Simulation summary

Q: What does DFT-HSE06 give for YSc₄AlN₆ [C2/m]?
A: The calculated width of the largest electronic gap close to E_F is 1.252 eV and the calculated HOMO-LUMO energy gap ΔE_HL is 1.252 eV.

Task: estimate the DFT-HSE06 result for the Pd_V defect (site 2 of 4) in SrV₄O₁₀ [P-1] (on 1 of 8 sublattice sites) (remark: doubtful).
Answer: calculated width of the largest electronic gap close to E_F 1.767 eV

Task: estimate the BLYP result for the O_F defect in ZnReF₆ [R-3] (4.17% O substitution) (remark: doubtful: the run may have ended in a false, metastable or unconverged electronic or spin state).
Answer: calculated width of the largest electronic gap close to E_F 0.570 eV and calculated HOMO-LUMO energy gap ΔE_HL 0.396 eV

Q: What does DFT-HSE06 give for strontium trisulfide (SrS₃) [Aea2]?
A: The calculated width of the largest electronic gap close to E_F is 2.127 eV and the calculated HOMO-LUMO energy gap ΔE_HL is 2.127 eV.

Task: estimate the GW (G0W0@r2SCAN) result for silver tetrabromomercurate (Ag₂HgBr₄) [I-42m].
Answer: calculated width of the largest electronic gap close to E_F 2.791 eV and calculated HOMO-LUMO energy gap ΔE_HL 2.791 eV

Task: estimate the DD-PBE0 result for BaMnP₂O₇ [P-1].
Answer: calculated width of the largest electronic gap close to E_F 6.830 eV, calculated HOMO-LUMO energy gap ΔE_HL 6.830 eV and max. atomic spin moment m_s 4.418 μ_B

Q: What does DFT-PBEsol give for the P_O defect (site 1 of 6) in Y₄Zr₃O₁₂ [P-1] (on 1 of 24 sublattice sites)?
A: The calculated width of the largest electronic gap close to E_F is 1.901 eV and the calculated HOMO-LUMO energy gap ΔE_HL is 0.487 eV.

Task: estimate the DFT-HSE06 result for Ba₄SbTe₂Cl [I4/mmm].
Answer: calculated width of the largest electronic gap close to E_F 1.244 eV and calculated HOMO-LUMO energy gap ΔE_HL 1.244 eV

Task: estimate the DFT-HSE06 result for the Nb_In defect in delafossite copper indium oxide (on 1 of 7 sublattice sites) (remark: doubtful: the moment doesn't fit the electron count, so bands are partly filled on this k-mesh).
Answer: calculated width of the largest electronic gap close to E_F 1.062 eV, calculated HOMO-LUMO energy gap ΔE_HL 0.000 eV, total spin moment m_s of the cell 1.5 μ_B and max. atomic spin moment m_s 0.871 μ_B

Task: estimate the TASK result for B-vanadium pentoxide.
Answer: calculated width of the largest electronic gap close to E_F 1.874 eV and calculated HOMO-LUMO energy gap ΔE_HL 1.874 eV
Experiment gives V2O5 (orthorhombic, Pmmn) an optical gap of 2.2 eV (single crystal, optical absorption edge).

Task: estimate the B1WC result for Zn substituting for Cu in Cu6SnWSe8 [I-4m2] (1 in 12) (remark: doubtful: a missing or small moment may come from starting with too little spin, or none).
Answer: calculated width of the largest electronic gap close to E_F 0.526 eV, calculated HOMO-LUMO energy gap ΔE_HL 0.000 eV, total spin moment m_s of the cell 0.000 μ_B and max. atomic spin moment m_s 0.000 μ_B

Task: estimate the DFT-HSE06 result for the V_F⁰ defect (site 3 of 3) in RbBeF₃ [P2₁2₁2₁] (40-atom supercell).
Answer: calculated width of the largest electronic gap close to E_F 6.427 eV, calculated HOMO-LUMO energy gap ΔE_HL 1.526 eV, total spin moment m_s of the cell 1 μ_B and max. atomic spin moment m_s 0.057 μ_B

Task: estimate the HISS result for the Ag_Ga defect (site 1 of 2) in 3R-gallium selenide (on 1 of 14 sublattice sites).
Answer: calculated width of the largest electronic gap close to E_F 1.145 eV and calculated HOMO-LUMO energy gap ΔE_HL 0.439 eV
When undoped GaSe (R3m) is measured, the band gap is 2.1 eV (Photoluminescence).

Q: What does HISS+SOC give for the Se_S defect in K₂Cd₂STe₂ [C2/m] (on 1 of 4 sublattice sites)?
A: The calculated width of the largest electronic gap close to E_F is 2.431 eV and the calculated HOMO-LUMO energy gap ΔE_HL is 2.431 eV.

Q: What does rSCAN give for SrCaGe [P4/nmm]?
A: The calculated width of the largest electronic gap close to E_F is 0.623 eV and the calculated HOMO-LUMO energy gap ΔE_HL is 0.623 eV.

Q: What does r2SCAN+rVV10+SOC give for the In_Hg defect in Ag₂HgSiS₄ [Pmn2₁] (on 1 of 4 sublattice sites)?
A: The calculated width of the largest electronic gap close to E_F is 0.719 eV and the calculated HOMO-LUMO energy gap ΔE_HL is 0.000 eV.

Task: estimate the DD-PBE0 result for the V_Br⁰ defect in Cu₂TeBr₆ [R-3] (36-atom supercell).
Answer: calculated width of the largest electronic gap close to E_F 1.299 eV, calculated HOMO-LUMO energy gap ΔE_HL 1.299 eV, total spin moment m_s of the cell 1 μ_B and max. atomic spin moment m_s 0.409 μ_B

Task: estimate the r2SCAN+rVV10 result for Pb₄SnS₄Se [C2] (remark: doubtful: the cell's symmetry or starting geometry may have kept it from a lower structure).
Answer: calculated width of the largest electronic gap close to E_F 0.246 eV and calculated HOMO-LUMO energy gap ΔE_HL 0.246 eV

Task: estimate the DD-RSH-CAM result for the S_Te defect in zinc telluride (ZnTe) (12.5% S substitution).
Answer: calculated width of the largest electronic gap close to E_F 1.875 eV and calculated HOMO-LUMO energy gap ΔE_HL 1.875 eV
In the lab, undoped ZnTe (cubic, F-43m) shows a band gap of 2.26 eV (300 K).

Task: estimate the vdW-DF-C09 result for a neutral P-on-Al antisite (site 1 of 5) in Al4P3As [Amm2] (32-atom cell).
Answer: calculated width of the largest electronic gap close to E_F 0.605 eV and calculated HOMO-LUMO energy gap ΔE_HL 0.000 eV

Task: estimate the TM result for the Ba_Sr defect (8-fold site) in monoclinic strontium orthosilicate (on 1 of 8 sublattice sites).
Answer: calculated width of the largest electronic gap close to E_F 4.551 eV and calculated HOMO-LUMO energy gap ΔE_HL 4.551 eV

Q: What does CAM-B3LYP give for the Ir_V defect in scheelite lutetium orthovanadate (on 1 of 4 sublattice sites)?
A: The calculated width of the largest electronic gap close to E_F is 5.018 eV, the calculated HOMO-LUMO energy gap ΔE_HL is 5.018 eV, the total spin moment m_s of the cell is 2 μ_B and the max. atomic spin moment m_s is 1.191 μ_B.
When undoped LuVO4 (I41/amd) is measured, the band gap is 3.8 eV (single crystal).

Q: What does DSH give for the v_O⁰ defect (site 5 of 5) in TaVO₅ [Pmc2₁] (28-atom supercell) (remark: doubtful)?
A: The calculated width of the largest electronic gap close to E_F is 3.539 eV.

Task: estimate the TM result for Ga8P5As3 [P1].
Answer: calculated width of the largest electronic gap close to E_F 1.358 eV and calculated HOMO-LUMO energy gap ΔE_HL 1.358 eV

Q: What does DFT-HSE06 give for CuFeI₄ [C2]?
A: The calculated width of the largest electronic gap close to E_F is 1.865 eV, the calculated HOMO-LUMO energy gap ΔE_HL is 1.865 eV and the max. atomic spin moment m_s is 3.818 μ_B.

Task: estimate the DFT-HSE06 result for the Sc_In defect in orthorhombic indium monosulfide (on 1 of 16 sublattice sites) (remark: doubtful).
Answer: calculated width of the largest electronic gap close to E_F 1.043 eV and calculated HOMO-LUMO energy gap ΔE_HL 1.043 eV
Experimentally, undoped InS (orthorhombic, Pnnm) has a band gap of 2.11 eV (single crystal, 10 K, optical absorption).

Q: What does DFT-PBEsol give for the Sn_Tl⁰ defect in Tl₂Sn₂S₃ [C2/c] (28-atom supercell)?
A: The calculated width of the largest electronic gap close to E_F is 0.383 eV and the calculated HOMO-LUMO energy gap ΔE_HL is 0.000 eV.

Task: estimate the DFT-r2SCAN result for the F_O defect (site 2 of 4) in lanthanum phosphate (LaPO₄) [P2₁/c] (on 1 of 16 sublattice sites).
Answer: calculated width of the largest electronic gap close to E_F 5.157 eV and calculated HOMO-LUMO energy gap ΔE_HL 0.157 eV
Experimentally, undoped LaPO4 (P21/c) has an optical gap of 8.0 eV (host exciton creation energy near 10 K).

Task: estimate the r2SCAN+rVV10 result for the Mn_Cd defect in cinnabar-phase cadmium telluride (on 1 of 12 sublattice sites).
Answer: calculated width of the largest electronic gap close to E_F 0.601 eV and calculated HOMO-LUMO energy gap ΔE_HL 0.601 eV
As measured, undoped CdTe (F-43m) has a band gap of 1.5 eV (bulk).

Q: What does DFT-r2SCAN give for the V_In⁰ defect (site 2 of 3) in In₃Ga₅P₆As₂ [R3m] (48-atom supercell)?
A: The calculated width of the largest electronic gap close to E_F is 0.377 eV and the calculated HOMO-LUMO energy gap ΔE_HL is 0.000 eV.

Task: estimate the DFT-r2SCAN result for Co substituting for Zn in ilmenite-type ZnSnO3 [R-3] (12.5% Co) (remark: doubtful).
Answer: calculated width of the largest electronic gap close to E_F 0.837 eV
As measured, undoped ZnSnO3 (R-3) has an optical gap of 3.7 eV (at an unstated temperature, by optical absorption).

Q: What does vdW-DF give for the Li_Sn defect in rutile tin dioxide (on 1 of 8 sublattice sites) (remark: doubtful)?
A: The calculated width of the largest electronic gap close to E_F is 0.278 eV.
As measured, undoped SnO2 (P42/mnm) has a band gap of 3.6 eV (300 K, optical).